DFT results

Q: What does LDA give for ZrSi [P63/mmc] (-1.6% biaxial strain in the (0001) plane)?
A: The energy relative to the unstrained cell is 4.678 meV/atom and the mean in-plane stress, positive in tension is -2.242 GPa.

Task: estimate the PBEsol result for GeZrO4 [Pc].
Answer: bulk modulus 206 GPa
In the lab, GeZrO4 (I41/a) shows a bulk modulus of 238 GPa.

Task: estimate the PBE result for cubic PbTiO3 [Pm-3m] (remark: without LO-TO splitting).
Answer: top optical phonon 462 cm⁻¹
Experimentally, PbTiO3 (tetragonal perovskite, P4mm) has a highest zone-centre phonon of 626.8 cm⁻¹ (ceramic, 300 K, unpolarised Raman).

Task: estimate the PBEsol result for HfWTi2O8 [C222] (+2% biaxial strain in the (001) plane).
Answer: density of states within about 0.4 eV of the Fermi level 0.493 states/eV per atom, spin polarisation near the Fermi level 53.11 %, largest spin moment on one atom 0.546 μB, energy relative to the unstrained cell 4.584 meV/atom and mean in-plane stress, positive in tension 3.082 GPa

Q: What does PBE give for MnFeNi6 [P4/mmm] (+1% equibiaxial strain in (100))?
A: The lattice constant c is 7.181 Å, the density is 8.465 g/cm³, the mean distance to the nearest neighbour is 2.498 Å, the shortest distance from Mn to its first shell of neighbours is 2.515 Å and the longest distance from Mn to its first shell of neighbours is 2.560 Å.

Q: What does TPSS give for MnIrIn2 [Fm-3m] (at p = 3 GPa)?
A: The calculated band gap is 0.00 eV.

Q: What does MACE-MPA-0 (machine-learned potential) give for MnCoAsBr [P3m1] (at 4 GPa)?
A: The volume is 17.9 Å³ per atom.

Task: estimate the PET-MAD-S 1.6 (machine-learned potential) result for V2H [I4_1/amd] (-2% equibiaxial strain in (100)).
Answer: volume 9.3 Å³ per atom

Task: estimate the PBEsol result for V2TaCrC4 [C2/m].
Answer: volume 9.3 Å³ per atom

Task: estimate the PBEsol result for TiN [Fm-3m] (using the HfN cell parameters).
Answer: bulk modulus 109 GPa
Measurements on unstrained TiN (Fm-3m) find a bulk modulus of 282 GPa (powder, radial X-ray diffraction in a diamond-anvil cell at 54.7 degrees).

Task: estimate the optB86b-vdW result for NaGaSeTe [P4mm] (remark: doubtful: it includes the strain energy of another functional's geometry).
Answer: energy of formation -0.37 eV per atom

Q: What does MACE-MPA-0 (machine-learned potential) give for MnVSi2 [P2_1] (uniaxially strained by -3.6% along [010])?
A: The energy relative to the unstrained cell is 13.33 meV/atom and the uniaxial stress, positive in tension is -9.603 GPa.

Q: What does r²SCAN give for 6H-ZnS?
A: The volume is 19.6 Å³ per atom.
Experimentally, ZnS (10-layer polytype, P63mc) has a volume of 19.76 Å³/atom (diffraction).

Q: What does r2SCAN+rVV10 give for Co6MoSi6 [P6/mmm]?
A: The volume is 11.3 Å³ per atom.

Task: estimate the HSE06@PBE result for HfGe3O8 [Cmmm] (-1.2% equibiaxial strain in (001)).
Answer: calculated smallest direct gap 3.888 eV

Task: estimate the r²SCAN result for Ba2RuSnO6 [P4/mmm].
Answer: density of states within about 0.2 eV of the Fermi level 0.196 states/eV per atom, spin polarisation near the Fermi level -67.26 % and largest spin moment on one atom 1.643 μB

Task: estimate the PBEsol result for MgHgSeTe [R3m] (-1.5% uniaxial strain along [1-100]).
Answer: mean transverse strain 0.540 %

Q: What does optB86b-vdW give for MoSeS [P-6m2] (remark: doubtful: it includes the strain energy of another functional's geometry)?
A: The energy of formation is -0.86 eV per atom.

Task: estimate the MACE-MPA-0 (machine-learned potential) result for CrN [I4/mmm].
Answer: shear modulus (Hill average) 37.95 GPa, Young's modulus (Hill average) 104.8 GPa, Poisson's ratio (Hill average) 0.380, longitudinal speed of sound in a polycrystal 5.565 km/s, transverse speed of sound in a polycrystal 2.448 km/s and elastic Debye temperature 400.8 K
Experimentally, CrN (Fm-3m) has a Young's modulus of 400 GPa (298 K) and a Poisson's ratio of 0.22 (film).

Task: estimate the SevenNet-0 (machine-learned potential) result for PtNi3Ge2Si2 [Pm].
Answer: energy of formation -0.46 eV per atom

Q: What does PBEsol give for half-Heusler NbCoSb?
A: The mean Fermi velocity is 2.082 10⁵ m/s.

Task: estimate the HSE06@PBE result for Ca2SbCl [P3m1].
Answer: calculated band gap 1.89 eV

Task: estimate the PBE result for C14 HfFe2 [P6_3/mmc].
Answer: density of states within about 0.4 eV of the Fermi level 0.846 states/eV per atom, spin polarisation near the Fermi level -6.19 % and largest spin moment on one atom 1.857 μB

Task: estimate the r2SCAN+D3(BJ) result for Al3P2As [P-3m1].
Answer: density of states within about 0.2 eV of the Fermi level 0.251 states/eV per atom

Task: estimate the rev-vdW-DF2 result for Mo3ReS8 [P-6m2] (remark: doubtful: it includes the strain energy of another functional's geometry).
Answer: energy of formation -0.90 eV per atom

Q: What does PBE give for LiNbO3-type ZnSnO3 [R3c] (uniaxially strained by +2% along [11-20])?
A: The calculated band gap is 1.23 eV.
In experiments on unstrained ZnSnO3 (R3c), the band gap is 3.4 eV.

Q: What does GW (G₀W₀@PBE) give for AlGa2P3 [I-4m2] (+2% equibiaxial strain in (001))?
A: The calculated smallest direct gap is 2.135 eV.

Q: What does r²SCAN give for SiGe2N4 [P2_1/m] (+1.5% equibiaxial strain in (001))?
A: The volume is 11.9 Å³ per atom.

Task: estimate the SevenNet-l3i5 (machine-learned potential) result for Pb3Sn2O7 [I4/mmm].
Answer: lowest optical phonon at the zone centre (negative if imaginary) -92.65 cm⁻¹

Q: What does LDA give for Sr3Ca3Au2ZnHg [Amm2]?
A: The density of states within about 0.2 eV of the Fermi level is 0.555 states/eV per atom.

Task: estimate the PET-MAD-S 1.6 (machine-learned potential) result for W3Mo3PtAg [Pmmm].
Answer: bulk modulus 230 GPa

Task: estimate the HSEsol result for ZrSn2PtSe8 [C2/m] (using the ZrSn2PtS8 cell parameters).
Answer: calculated smallest direct gap 0.312 eV